First-principles data

1. Mg6S4SeTe [No. 156]: PBEsol (remark: doubtful) mean electronic relative permittivity 4.599, long-wavelength refractive index (mean over directions) 2.144
2. cubic zinc telluride, biaxially strained by -1% in the (110) plane: PBE (remark: doubtful) mean electronic relative permittivity 9.060; vs experiment: unstrained ZnTe (F-43m): electronic permittivity 7.28